Computed values

formula, symmetry, system, functional, remark, ΔE_f [eV/atom], observed
L21 Ni₂MnGa, -, -, RPBE, -, -0.29, "formation enthalpy -119 kJ/mol (give or take 0.04, by high-temperature direct reaction calorimetry)"
Rh2 Sn1 V1, #139, -, AM05, -, -0.43, -
LaB4, P4/mbm, -, rev-vdW-DF2, -, -0.59, -
Ag1 Te2 Tl1, #119, -, r2SCAN, -, -0.04, "formation enthalpy -71.51 kJ/mol (298 K, EMF)"
chalcopyrite LiGaTe2, I-42d, -, BEEF-vdW, -, -0.64, -
cochromite (CoCr₂O₄), -, -, MS2, -, -2.05, "formation enthalpy -1430 kJ/mol (298 K, thermochemical tables)"
A15 Mo₃Ga, #223, -, "MACE-MPA-0 (a learned potential that was trained on PBE), at its own relaxed structure and not DFT's", -, -0.17, "formation enthalpy -66.4 kJ/mol (powder, high-temperature direct synthesis calorimetry)"
blue bronze K₃Mo₁₀O₃₀, -, -, PBE0, -, -1.97, -
Br5 Rb1 Sn2, #140, -, revPBE+D3, -, -1.08, -
LaAl, Cmcm, -, PBE, -, -0.41, -
Hf₂InC MAX phase, -, -, "HSE06, corrected for spin-orbit coupling", -, -0.81, -
CsCl-type TlI, #221, -, MS2, -, -0.56, TlI (Cmcm): formation enthalpy -29.7 kcal/mol (298 K)
Cu3 N1, #221, -, optB86b-vdW, -, 0.26, formation enthalpy 75 kJ/mol (298 K)
La2ZrS5, Pnma, -, revPBE, -, -1.92, -
Heusler Ni₂MnSn, #225, at the r2SCAN geometry, RPA, from α-Mn and white Sn, -0.26, "formation enthalpy -118.8 kJ/mol (298 K, direct reaction calorimetry)"
Ti₂AlC MAX phase, #194, -, rev-vdW-DF2, -, -0.75, -
Ba3ThSe7, Imm2, -, PBE, -, -1.66, -
calcite-type MgCO₃, -, -, revTPSS, -, -2.04, "formation enthalpy -1112.9 kJ/mol, or -2.3069 eV/atom (298 K)"
CsCl-type ScAl, -, -, B3LYP, -, -0.51, -
Ni2VGa, Fm-3m, -, "BEEF-vdW, with its ensemble's spread", -, -0.27, -
cervantite (SbO₂), -, -, PBE0, -, -1.35, "formation enthalpy -907.5 kJ/mol for Sb2O4 (cervantite, 298.15 K)"
Au1 Se1, #12, -, PBE0, -, -0.13, "formation enthalpy -1.9 kcal/mol (α, 298 K)"
fluorite-type LuH₂, -, -, RPBE, -, -0.56, formation enthalpy -208 kJ/mol
Te1 Tl2, #15, -, RPBE, it relaxed far from the starting structure, -0.34, "formation enthalpy -19.2 kcal/mol, or -0.278 eV/atom (298 K)"